First-principles data

formula; symmetry; case; theory; result; experiment
BeO; I4/m; -; r²SCAN50; computed minimum vertical band gap 11.67 eV; BeO (P63mc): band gap = 10.6 eV
beta-cristobalite SiO2; I-42d; applied [110]–[001] shear of +4.5%; evGW0@r²SCAN; computed minimum vertical band gap 9.394 eV; unstrained SiO2 (P42/mnm): optical gap = 8.75 eV (single crystal, 290 K, optical absorption threshold)
Y2In2Se5S; Cm; -; PET-OMAD-S+D3(BJ) (machine-learned potential); volume per atom 26 A^3/atom; -
Sr4SeSBr4; C2/m; -; r²SCAN+rVV10; E_f -2.5 eV per atom; -